trigonal As2Ga6P3Sb in P3m1
functional: GGA-PBE
lattice parameter a: 4.020 Å
lattice parameter c: 19.93 Å
mass density: 4.662 g/cc
mean nearest-neighbour (NN) spacing: 2.435 Å

tetragonal CaCd2 in I4/mmm
functional: GGA-PBEsol
lattice parameter a: 3.620 Å
lattice parameter c: 11.15 Å
mass density: 6.020 g/cc
mean nearest-neighbour (NN) spacing: 3.069 Å

baddeleyite-type titania, (001) in-plane biaxial strain of +0.8%
functional: GGA-PBEsol
lattice parameter a: 4.822 Å
lattice parameter b: 4.905 Å
lattice parameter c: 4.981 Å
mass density: 4.579 g/cc
mean nearest-neighbour (NN) spacing: 1.924 Å
minimum first-shell coordination distance d_min of O: 1.882 Å
measured: unstrained TiO2 (akaogiite, P21/c): density 4.72 g/cm³

S4Se2W3, ultrathin sheet, uniaxial ε = +3% along the shortest lattice translation
functional: GGA-PBEsol
lattice parameter a: 3.283 Å
lattice parameter b: 16.44 Å
mean nearest-neighbour (NN) spacing: 2.418 Å
thickness t measured between outermost atomic centres: 3.277 Å
minimum first-shell coordination distance d_min of W: 2.381 Å
first-shell W bond distance (max.): 2.536 Å

tetragonal HfO6Pb2Ti in I4/m, (001) in-plane biaxial strain of +1.6%
functional: GGA-PBEsol
lattice parameter a: 5.728 Å
lattice parameter c: 7.984 Å
mass density: 9.341 g/cc
mean nearest-neighbour (NN) spacing: 2.118 Å
minimum first-shell coordination distance d_min of Hf: 2.052 Å
first-shell Hf bond distance (max.): 2.089 Å

tetragonal Nb2Se5 in I4/mmm, at p = 2 GPa
functional: r²SCAN
lattice parameter a: 6.798 Å
lattice parameter c: 11.48 Å
mass density: 3.636 g/cc
mean nearest-neighbour (NN) spacing: 2.415 Å
average distance from the Se site to its 2 nearest neighbors: 2.437 Å

orthorhombic N3NbTiZr in Imm2, -0.75% strain applied along the [100] axis
functional: GGA-PBE
lattice parameter a: 3.098 Å
lattice parameter b: 4.435 Å
lattice parameter c: 9.466 Å
mass density: 6.997 g/cc
mean nearest-neighbour (NN) spacing: 2.174 Å
minimum first-shell coordination distance d_min of Ti: 2.122 Å

corundum-type In2O3 in R-3c
functional: r²SCAN
lattice parameter a: 5.508 Å
lattice parameter c: 14.56 Å
mass density: 7.231 g/cc
mean nearest-neighbour (NN) spacing: 2.130 Å
minimum first-shell coordination distance d_min of In: 2.130 Å
first-shell In bond distance (max.): 2.258 Å
measured: a = 5.487, c = 14.51 Å (α, corundum), density 7.31 g/cm³ (rhombohedral, calculated from the unit cell)

SrCuO2 in Cmcm, -0.5% biaxial strain in the (001) plane
functional: GGA-PBE
lattice parameter a: 3.631 Å
lattice parameter b: 16.11 Å
lattice parameter c: 4.002 Å
mass density: 5.195 g/cc
mean nearest-neighbour (NN) spacing: 2.041 Å
minimum first-shell coordination distance d_min of O: 1.899 Å
measured: SrCuO2 (orthorhombic zigzag-chain, Cmcm): a = 3.577, b = 16.342, c = 3.918 Å (single crystal, Cmcm setting, on the paper's own axes); unstrained SrCuO2 (Cmcm): density 5.32 g/cm³ (single crystal, X-ray density)

rhombohedral ordered Hf0.2Ti0.8N in R-3m
functional: GGA-PBE
lattice parameter a: 3.057 Å
lattice parameter c: 37.23 Å
mass density: 7.276 g/cc
mean nearest-neighbour (NN) spacing: 2.148 Å
minimum first-shell coordination distance d_min of N: 2.134 Å
first-shell N bond distance (max.): 2.219 Å

trigonal S4TaW in P-3m1, (0001) in-plane biaxial strain of +2.4%
functional: PBE+D3(BJ)
lattice parameter a: 3.305 Å
lattice parameter c: 23.94 Å
mass density: 7.231 g/cc
mean nearest-neighbour (NN) spacing: 2.454 Å
minimum first-shell coordination distance d_min of S: 2.440 Å
first-shell S bond distance (max.): 2.470 Å

ZnCr2Se4 in Fd-3m
functional: GGA-PBE
lattice parameter a: 10.59 Å
mass density: 5.424 g/cc
mean nearest-neighbour (NN) spacing: 2.502 Å
measured: a = 10.443 Å (cubic), density 5.49 g/cm³ (spinel, pycnometric)

AuCo9In2 in Cmmm, at 6 GPa
functional: GGA-PBE
lattice parameter a: 5.219 Å
lattice parameter b: 15.67 Å
lattice parameter c: 3.700 Å
mass density: 10.50 g/cc
mean nearest-neighbour (NN) spacing: 2.572 Å
average distance from the Co site to its 12 nearest neighbors: 2.613 Å

orthorhombic K2LiS4V in Fddd
functional: GGA-PBEsol
lattice parameter a: 5.763 Å
lattice parameter b: 12.59 Å
lattice parameter c: 21.95 Å
mass density: 2.204 g/cc
mean nearest-neighbour (NN) spacing: 2.452 Å
minimum first-shell coordination distance d_min of V: 2.148 Å

trigonal ordered ZnS0.625Se0.375 in P3m1, (0001) in-plane biaxial strain of +1%
functional: GGA-PBEsol
lattice parameter a: 3.900 Å
lattice parameter c: 25.11 Å
mass density: 4.620 g/cc
mean nearest-neighbour (NN) spacing: 2.351 Å
minimum first-shell coordination distance d_min of S: 2.317 Å
first-shell S bond distance (max.): 2.361 Å

trigonal CIn2NTi4 in P-3m1, +3% strain applied along the [11-20] axis
functional: GGA-PBEsol
lattice parameter a: 3.103 Å
lattice parameter c: 13.79 Å
mass density: 6.345 g/cc
mean nearest-neighbour (NN) spacing: 2.303 Å
minimum first-shell coordination distance d_min of In: 2.976 Å
first-shell In bond distance (max.): 3.187 Å

TaNbO5 in Pmc21
functional: r²SCAN
lattice parameter a: 3.557 Å
lattice parameter b: 12.18 Å
lattice parameter c: 5.571 Å
mass density: 4.868 g/cc
mean nearest-neighbour (NN) spacing: 1.855 Å
minimum first-shell coordination distance d_min of Ta: 1.819 Å

trigonal selenium, (0001) in-plane biaxial strain of +1.6%
functional: PBE+D3(BJ)
lattice parameter a: 4.123 Å
lattice parameter c: 5.088 Å
mass density: 5.253 g/cc
mean nearest-neighbour (NN) spacing: 2.434 Å
minimum first-shell coordination distance d_min of Se: 2.434 Å
first-shell Se bond distance (max.): 2.434 Å
measured: unstrained Se (gray (hexagonal), P3121): a = 4.36, c = 4.95 Å; unstrained Se (α, blue, hexagonal, P3121): density 4.79 g/cm³ (293 K)

rhombohedral S2YZr in R-3m
functional: GGA-PBE
lattice parameter a: 3.806 Å
lattice parameter c: 18.54 Å
mass density: 5.233 g/cc
mean nearest-neighbour (NN) spacing: 2.667 Å
minimum first-shell coordination distance d_min of Y: 2.726 Å
first-shell Y bond distance (max.): 2.726 Å

tetragonal O6Pb2SnZr in P4mm, (110) in-plane biaxial strain of +1%
functional: GGA-PBEsol
lattice parameter a: 4.126 Å
lattice parameter c: 8.377 Å
mass density: 8.391 g/cc
mean nearest-neighbour (NN) spacing: 2.146 Å
minimum first-shell coordination distance d_min of Pb: 2.540 Å
first-shell Pb bond distance (max.): 2.581 Å

orthorhombic Co3Fe4Pt in Cmmm, +1% strain applied along the [010] axis
functional: GGA-PBEsol
lattice parameter a: 6.305 Å
lattice parameter b: 7.773 Å
lattice parameter c: 3.818 Å
mass density: 10.57 g/cc
mean nearest-neighbour (NN) spacing: 2.441 Å
minimum first-shell coordination distance d_min of Fe: 2.385 Å

Ge3C in P3m1, at 8 GPa
functional: LDA
lattice parameter a: 3.476 Å
lattice parameter c: 11.80 Å
mass density: 6.181 g/cc
mean nearest-neighbour (NN) spacing: 2.086 Å
minimum first-shell coordination distance d_min of C: 1.945 Å
first-shell C bond distance (max.): 2.082 Å

BeGeP2 in I-42d, +3% uniaxial strain along [001]
functional: GGA-PBEsol
lattice parameter a: 5.135 Å
lattice parameter c: 10.70 Å
mass density: 3.379 g/cc
mean nearest-neighbour (NN) spacing: 2.216 Å
minimum first-shell coordination distance d_min of Ge: 2.344 Å
first-shell Ge bond distance (max.): 2.344 Å

trigonal C3TaTiW in P3m1, (0001) in-plane biaxial strain of -0.5%
functional: GGA-PBEsol
lattice parameter a: 3.070 Å
lattice parameter c: 7.581 Å
mass density: 12.04 g/cc
mean nearest-neighbour (NN) spacing: 2.169 Å
minimum first-shell coordination distance d_min of Ta: 2.190 Å
first-shell Ta bond distance (max.): 2.205 Å